DFT results

Compound, Symmetry, Case, Theory, Remark, Result, experiment
D022 Al3Nb, I4/mmm, -0.8% biaxial strain parallel to (110), SCAN+rVV10, -, volume per atom 15.4 A^3/atom, -
AuCrSc2C, P4/mmm, pressurized to 4 GPa, PBEsol, without LO-TO splitting, ω_max(Γ) 729 cm⁻¹, -
MoHf2N, Immm, -, N12, -, min. optical phonon freq. at Γ (imag. as negative) 139.1 cm⁻¹, -
ZrScRu2Co4C2, I4/mmm, -, PBEsol, -, total magnetic moment per atom 0.09 μB per atom, -
Ga2Cu2ZrY, P-6m2, -, PET-MAD-S 1.6 (machine-learned potential), -, C44 62.48 GPa; Poisson's ratio νH in the Hill approximation 0.242; isotropic aggregate VP 4.982 km s⁻¹; polycrystalline transverse sound velocity 2.905 km s⁻¹; θD from elastic constants 367.1 K, -
NaBaSrO6I, F-43m, -, HSE06+BSE, -, lowest direct exciton binding energy 1.143 eV; index of refraction n at a wavelength of 589 nm accounting for electron-hole attraction 1.890, -
Cu2AuHf3, P4/mmm, -, r2SCAN, -, formation enthalpy -0.21 eV/atom, -
Ag3Pd2, C2/m, -, HSE06, -, calculated bandgap 0.00 eV, -
AlPdCaSi2, I-4m2, -, r2SCAN, -, min. optical phonon freq. at Γ (imag. as negative) 93.76 cm⁻¹, -
AcSeCl, F-43m, -, r2SCAN, -, a-axis lattice constant 7.235 angstrom; calculated density 5.989 g/cm^3; nearest-neighbor distance averaged over all atoms 3.133 angstrom; mean Se–neighbor distance (4 nearest neighbors) 3.133 angstrom, -
corundum-type V2O3, -, -1.2% biaxial strain parallel to (10-10), r2SCAN, -, c 13.85 angstrom; calculated density 5.005 g/cm^3; nearest-neighbor distance averaged over all atoms 1.951 angstrom; minimum first-shell coordination distance d_min of V 1.948 angstrom; distance from vanadium to the furthest atom in its first coordination sphere 2.072 angstrom; strain perpendicular to the (10-10) plane 1.864 %, "unstrained V2O3 (R-3c): density = 4.87 g/cm³ (293 K); unstrained V2O3 (corundum, R-3c): a = 4.952, c = 14.003 Å (single crystal, metallic phase)"
NiSbSe, Pmn2_1, -, r2SCAN, -, volume per atom 19.6 A^3/atom, NiSbSe (P213): volume = 18.79 Å³/atom (diffraction)
O, P4_2/mnm, -, r²SCAN+D3(BJ), doubtful, a-axis lattice constant 4.558 angstrom; c 3.457 angstrom; nearest-neighbor distance averaged over all atoms 1.206 angstrom, -
Na2KPOS3, Cm, -, r2SCAN, -, a-axis lattice constant 7.748 angstrom; lattice parameter b 9.556 angstrom; c 5.748 angstrom; calculated density 2.156 g/cm^3; nearest-neighbor distance averaged over all atoms 2.101 angstrom; conventional-cell β 124.3 degrees, -
HgZnS2, I-42d, -, Stillinger-Weber (force field), -, volume per atom 22.3 A^3/atom, -
SeOF2, P2_1/m, pressurized to 3 GPa, HSE06+D3, -, calculated smallest valence-to-conduction band gap at the same k-point 5.589 eV, -
LaCu2Al, R-3m, -, PET-MAD-S 1.6 (machine-learned potential), -, C44 26.91 GPa; Poisson's ratio νH in the Hill approximation 0.325; isotropic aggregate VP 4.641 km s⁻¹; polycrystalline transverse sound velocity 2.365 km s⁻¹; θD from elastic constants 292.7 K, -
PbHf3O8, Immm, -3% biaxial strain parallel to (001), PBEsol, -, static relative permittivity 26.4, -
In3AlP3As, Pm, -, PET-OMAD-S (machine-learned potential), -, volume per atom 24.7 A^3/atom, -
InCuGeS4, I-4, +1% biaxial strain parallel to (100), HSE06, -, calculated smallest valence-to-conduction band gap at the same k-point 2.332 eV, -
CrZnF6, R-3, uniaxially strained by -1.2% along [0001], PBEsol+U, -, largest atomic spin magnetic moment 1.990 μB, -
ZnCd2MgSe4, P3m1, -, r2SCAN, -, volume per atom 26.7 A^3/atom, -
K3P, P6/mmm, -, r2SCAN, -, volume per atom 47.1 A^3/atom, -
TiHf4Sc, Amm2, +1.2% biaxial strain parallel to (100), r2SCAN, without LO-TO splitting, ω_max(Γ) 224 cm⁻¹, -
TaCuAl, Imma, -, HSE06, -, volume per atom 14.5 A^3/atom, -
K2PoI6, I4/m, -, PBEsol, -, volume per atom 41.8 A^3/atom, -
HfRuTiSi2, I-4m2, -, MACE-MPA-0 (machine-learned potential), -, min. optical phonon freq. at Γ (imag. as negative) 64.46 cm⁻¹, -
Ag4La, I4/mmm, -, PBEsol, -, ρ0λ along c 18.01 10⁻¹⁶ Ω m², -
Pd2VTiSi4, P4/mmm, -, PBEsol+DMFT, -, maximum long-time d-shell magnetic moment in the paramagnetic phase 0.416 μB; instantaneous d-shell moment (maximum over sites) 1.893 μB; quasiparticle mass enhancement 1.219, -
MgHg4Se5, I-4m2, -, r2SCAN, -, min. optical phonon freq. at Γ (imag. as negative) 14.51 cm⁻¹, -
IrCuGa4, I422, -, r2SCAN, -, formation enthalpy -0.22 eV/atom, -
CaThI6, C2/m, -, rev-vdW-DF2, doubtful: it includes the strain energy of another functional's geometry, formation enthalpy -1.68 eV/atom, -